| Crystal | Symmetry | Case | Method | Remark | Cell volume per atom [Å³/atom] | measured |
|---|---|---|---|---|---|---|
| W2Ta2Si7Ge | I4mm | - | HSE06 | - | 14.1 | - |
| Ti7Ge | Pm-3 | - | OFR2 | - | 16.4 | - |
| RuCaO4 | I41/a | - | PBEsol | - | 12.7 | - |
| Zr4NiCu | P4/mmm | - | r²SCAN | - | 18.9 | - |
| Al3AuFeMn | I4/mmm | - | HSE06 | doubtful: it relaxed to a cell whose proportions differ from the given one's by over 8% | 14.7 | - |
| Ag2Ba2SeTeF2 | P4mm | +3% (100) biaxial strain | optB88-vdW | - | 25.4 | - |
| Mo2AlTlO8 | P-3m1 | - | r²SCAN | - | 16.5 | - |
| Ag2O3 | Fdd2 | +3% uniaxial strain along [001] | HSE06 | - | 12.9 | unstrained Ag2O3 (Fdd2): volume 12.36 Å³/atom (diffraction) |
| ZnBaO2 | Cmcm | +2% (010) biaxial strain | PBEsol | - | 15.5 | unstrained ZnBaO2 (P3121): volume 17.00 Å³/atom (diffraction) |
| Ga5In2As6Sb | R3m | - | HSE06 | - | 25.3 | - |
| Cd5Mg3S5Te3 | P3m1 | - | PBEsol | - | 27.3 | - |
| NiPt2Nb | I-4m2 | - | r²SCAN | - | 14.6 | - |
| SnCuLiMgSe4 | I-4 | - | PET-OMAD-S (machine-learned potential) | - | 24.2 | - |
| Be4Li2NaKP4 | C2/m | - | PBEsol | - | 16.0 | - |
| half-Heusler HfPdSn | F-43m | - | PET-OMat-S (machine-learned potential) | - | 21.4 | volume 20.83 Å³/atom (diffraction) |
| CdAg2SiS4 | Pmn21 | - | r2SCAN+D3(BJ)+SOC | - | 21.8 | - |